[r2SCAN+rVV10] CaMgSn2N4 (R-3m): compression modulus = 171 GPa
[DFT (r2SCAN)] MgCdBe2S4 (C2221, orthorhombic): compression modulus = 69 GPa
[r2SCAN+rVV10] TiTe (P63/mmc): compression modulus = 63 GPa
[DFT (r2SCAN)] SrGeO3 (P-1, triclinic): compression modulus = 72 GPa [expt.: SrGeO3 (Pm-3m): bulk modulus 194 GPa (powder X-ray diffraction in a diamond anvil cell)]
[DFT (r2SCAN)] Mn7Ge4 (Cm, monoclinic): compression modulus = 75 GPa
[r2SCAN+U] Li2NiO3 (C2/c, monoclinic): compression modulus = 134 GPa
[DFT (r2SCAN)] Yb2NiCdSn2 (Pmc21): compression modulus = 66 GPa
[DFT (r2SCAN)] Mn11Pd21 (P4/mmm): compression modulus = 152 GPa
[DFT (r2SCAN)] MgNi21In6N7 (R-3, rhombohedral): compression modulus = 201 GPa
[DFT (PBEsol)] LaYO2 (Pnma): compression modulus = 86 GPa
[r2SCAN+rVV10] K2PbSnCl6 (P21/c, monoclinic): compression modulus = 22 GPa
[DFT (r2SCAN)] Zr5Sn2Si (I4/mcm): compression modulus = 118 GPa
[DFT (r2SCAN)] Cd2PI (I-42d, tetragonal): compression modulus = 35 GPa
[DFT (r2SCAN)] V3S4 (P63/m, hexagonal): compression modulus = 58 GPa
[r2SCAN+rVV10] CdBeSiTe4 (I-4, tetragonal): compression modulus = 35 GPa
[r2SCAN+rVV10] Y8Ge5Sb (I-4): compression modulus = 73 GPa
[DFT (r2SCAN)] MnPdGe (Ima2, orthorhombic): compression modulus = 124 GPa
[r2SCAN+rVV10] CuAlP4 (P41, tetragonal): compression modulus = 93 GPa
[DFT (PBEsol)] Sr2Nb2O7 (Fd-3m, cubic): compression modulus = 152 GPa
[r2SCAN+U] CaMn3Si2O8 (Pmn21, orthorhombic): compression modulus = 118 GPa
[r2SCAN+rVV10] CsAlTe2 (C2/c, monoclinic): compression modulus = 22 GPa
[DFT (r2SCAN)] Cu2SnP (R-3m, rhombohedral): compression modulus = 71 GPa
[DFT (r2SCAN)] NiPtP6 (C2/m, monoclinic): compression modulus = 125 GPa
[DFT (r2SCAN)] Co7Ge2 (P21/m): compression modulus = 185 GPa